Calculated properties

HSE run on cubic InB3As4 (space group P-43m) finished: calculated smallest direct gap = 0.478 eV
GGA-PBE run on tetragonal titanium dioxide (space group P4_2/nmc) finished: mean atomic volume = 10.2 Å3/atom [measured: TiO2 (P42/mnm): volume 10.41 Å³/atom (diffraction)]
SevenNet-l3i5 (machine-learned potential) run on orthorhombic SnSi5 (space group Cmc2_1) (remark: without LO-TO splitting) finished: top zone-centre optical mode = 467 cm^-1
optB88-vdW run on Sc2Te2ClI (space group P3m1) finished: conduction-band effective mass = 0.93 m0
GGA-PBE run on hexagonal AlWTa (space group P-6m2) finished: mean atomic volume = 17.0 Å3/atom
GGA-PBEsol run on cubic ZnMgLi2H6 (space group Fm-3m) finished: conduction-band effective mass = 0.30 m0
rev-vdW-DF2 run on hexagonal TaSTe (space group P-6m2) finished: electronic DOS in a window of about ±0.2 eV centered on the Fermi energy = 1.160 states/eV per atom
DFT-LDA run on trigonal Nb2W (space group P-3m1), under biaxial strain of -0.5% in the (0001) plane (remark: doubtful) finished: mean Fermi speed = 4.888 10⁵ m/s